First-principles data

1. Sn2ZnO3 (space group No. 35): SevenNet-l3i5+D3(BJ) (machine-learned potential) shear modulus (Hill average) 14.41 GPa, Young's modulus (Hill average) 37.29 GPa, Poisson's ratio (Hill average) 0.294, longitudinal speed of sound in a polycrystal 2.961 km/s, transverse speed of sound in a polycrystal 1.598 km/s, elastic Debye temperature 205.7 K
2. CsGaRe2O6 (space group No. 123): MACE-MPA-0 (machine-learned potential) shear modulus (Hill average) 57.97 GPa, Young's modulus (Hill average) 153.8 GPa, elastic constant C11 218.0 GPa, elastic constant C12 97.69 GPa, elastic constant C13 81.79 GPa, elastic constant C33 411.4 GPa
3. InGaAlAs3 (space group P63mc): GGA-PBEsol shear modulus (Hill average) 33.60 GPa, Young's modulus (Hill average) 85.87 GPa, elastic constant C11 113.4 GPa, elastic constant C12 44.58 GPa, elastic constant C13 31.93 GPa, elastic constant C33 136.9 GPa
4. Cs2MnCl6 (space group No. 225): MACE-MPA-0 (machine-learned potential) shear modulus (Hill average) 5.06 GPa, Young's modulus (Hill average) 12.02 GPa, elastic constant C11 13.59 GPa, elastic constant C12 2.83 GPa, elastic constant C44 4.86 GPa, Poisson's ratio (Hill average) 0.188
5. TlLuTe2 (space group No. 166): GGA-PBE shear modulus (Hill average) 19.50 GPa, Young's modulus (Hill average) 48.57 GPa, elastic constant C11 58.24 GPa, elastic constant C12 15.86 GPa, elastic constant C13 21.18 GPa
6. zinc-blende Si0.5Ge0.5: GFN1-xTB (tight binding) shear modulus (Hill average) 38.95 GPa, Young's modulus (Hill average) 99.86 GPa, energy relative to the wurtzite structure -13.15 meV/atom, Poisson's ratio (Hill average) 0.282, Vickers hardness (empirical estimate) 5.881 GPa
7. cinnabar-type mercury(II) telluride: GGA-PBEsol shear modulus (Hill average) 14.95 GPa, Young's modulus (Hill average) 38.74 GPa, elastic constant C11 48.09 GPa, elastic constant C12 16.47 GPa, elastic constant C13 25.83 GPa; vs lab value: HgTe (F-43m): shear modulus 14.7 GPa, Young's modulus 39.4 GPa (290 K, Hill average from single-crystal stiffnesses)
8. Ti4Ge3C (space group No. 6): PET-OMAD-S (machine-learned potential) shear modulus (Hill average) 37.98 GPa, Young's modulus (Hill average) 101.9 GPa, Poisson's ratio (Hill average) 0.342, longitudinal speed of sound in a polycrystal 5.460 km/s, transverse speed of sound in a polycrystal 2.677 km/s, elastic Debye temperature 351.6 K
9. AsS (arsenic(II) sulfide) (space group No. 225): MACE-MPA-0 (machine-learned potential) shear modulus (Hill average) 19.66 GPa, Young's modulus (Hill average) 54.25 GPa, elastic constant C11 179.7 GPa, elastic constant C12 23.12 GPa, elastic constant C44 3.60 GPa, Poisson's ratio (Hill average) 0.380
10. hexagonal diamond Si (space group P63/mmc): MACE-MPA-0 (machine-learned potential) shear modulus (Hill average) 53.12 GPa, Young's modulus (Hill average) 132.3 GPa, energy relative to the diamond structure -2.88 meV/atom, Poisson's ratio (Hill average) 0.245, Vickers hardness (empirical estimate) 8.021 GPa, longitudinal speed of sound in a polycrystal 8.328 km/s; vs lab value: Si (Fd-3m): shear modulus 68.1 GPa (isotropic-solid value), Young's modulus 160 GPa (roughly), longitudinal speed of sound 8430 m/s, or 8.43 km/s; Si (diamond, Fd-3m): Knoop hardness 1150 kgf/mm² (300 K); Si (phase not stated): Poisson's ratio 0.22 (single crystal, listed for {111} silicon)
11. Ga3P2As (space group No. 156): LDA shear modulus (Hill average) 52.66 GPa, Young's modulus (Hill average) 130.7 GPa, elastic constant C11 163.1 GPa, elastic constant C12 49.47 GPa, elastic constant C13 39.56 GPa
12. MgAl2HfO6 (space group No. 123): MACE-MPA-0 (machine-learned potential) shear modulus (Hill average) 118.6 GPa, Young's modulus (Hill average) 296.9 GPa, elastic constant C11 348.2 GPa, elastic constant C12 118.8 GPa, elastic constant C13 120.2 GPa, elastic constant C33 376.9 GPa
13. MgSiO3 (magnesium metasilicate) (space group No. 155): rigid-ion Morse (force field) shear modulus (Hill average) 75.16 GPa, Young's modulus (Hill average) 201.9 GPa, elastic constant C11 339.8 GPa, elastic constant C12 177.6 GPa, elastic constant C13 110.5 GPa, elastic constant C33 457.0 GPa; vs lab value: MgSiO3 (Pnma): shear modulus 177 GPa (Brillouin scattering); MgSiO3 (phase not stated): Young's modulus 90 GPa (ceramic)
14. PbSiO3 (lead(II) metasilicate) (space group No. 221): r²SCAN shear modulus (Hill average) 132.7 GPa, Young's modulus (Hill average) 333.5 GPa, elastic constant C11 309.3 GPa, elastic constant C12 187.3 GPa, elastic constant C44 221.9 GPa; vs lab value: PbSiO3 (amorphous): Young's modulus 44.08 GPa
15. wurtzite aluminium antimonide (space group No. 186): r²SCAN shear modulus (Hill average) 31.74 GPa, Young's modulus (Hill average) 80.04 GPa, elastic constant C11 102.6 GPa, elastic constant C12 37.30 GPa, elastic constant C13 25.72 GPa; vs lab value: AlSb (F-43m): shear modulus 31.9 GPa; AlSb (zincblende, F-43m): Young's modulus 79.4 GPa (isotropic polycrystal average)
16. Be3ZnO3Se (space group Pm): SevenNet-0 (machine-learned potential) shear modulus (Hill average) 34.30 GPa, Young's modulus (Hill average) 90.74 GPa
17. RbCOF3 (space group P21/c): GGA-PBEsol shear modulus (Hill average) 5.54 GPa, Young's modulus (Hill average) 14.77 GPa, Poisson's ratio (Hill average) 0.333, longitudinal speed of sound in a polycrystal 2.724 km/s, transverse speed of sound in a polycrystal 1.362 km/s
18. Sr2PbTiO6 (space group No. 123): GGA-PBEsol shear modulus (Hill average) 82.20 GPa, Young's modulus (Hill average) 208.9 GPa, energy relative to the P4mm structure 12.64 meV/atom
19. In6P5As (space group No. 8): PET-OMAD-S (machine-learned potential) shear modulus (Hill average) 30.73 GPa, Young's modulus (Hill average) 79.31 GPa, Poisson's ratio (Hill average) 0.290, Vickers hardness (empirical estimate) 4.640 GPa, longitudinal speed of sound in a polycrystal 4.600 km/s, transverse speed of sound in a polycrystal 2.500 km/s
20. SrAl2TiO6 (space group No. 123): GGA-PBEsol shear modulus (Hill average) 127.3 GPa, Young's modulus (Hill average) 314.5 GPa, elastic constant C11 363.1 GPa, elastic constant C12 141.7 GPa, elastic constant C13 98.13 GPa
21. Cd5Sn (space group No. 155): PET-OMat-S (machine-learned potential) shear modulus (Hill average) 2.63 GPa, Young's modulus (Hill average) 7.73 GPa, elastic constant C11 52.88 GPa, elastic constant C12 44.80 GPa, elastic constant C13 33.25 GPa, elastic constant C33 54.93 GPa
22. ordered Ge0.2Si0.8C (space group No. 119): PET-OMat-S (machine-learned potential) shear modulus (Hill average) 173.1 GPa, Young's modulus (Hill average) 402.5 GPa, elastic constant C11 461.0 GPa, elastic constant C12 18.29 GPa, elastic constant C13 117.3 GPa, elastic constant C33 360.2 GPa
23. Pb3Si (space group P3m1): PET-MAD-S 1.6 (machine-learned potential) shear modulus (Hill average) 13.22 GPa, Young's modulus (Hill average) 35.51 GPa, elastic constant C11 55.93 GPa, elastic constant C12 29.59 GPa, elastic constant C13 27.02 GPa, elastic constant C33 60.72 GPa
24. HfTaNb2N4 (space group No. 10): PET-OMat-S (machine-learned potential) shear modulus (Hill average) 86.42 GPa, Young's modulus (Hill average) 235.6 GPa, Poisson's ratio (Hill average) 0.363, longitudinal speed of sound in a polycrystal 6.000 km/s, transverse speed of sound in a polycrystal 2.780 km/s, elastic Debye temperature 417.1 K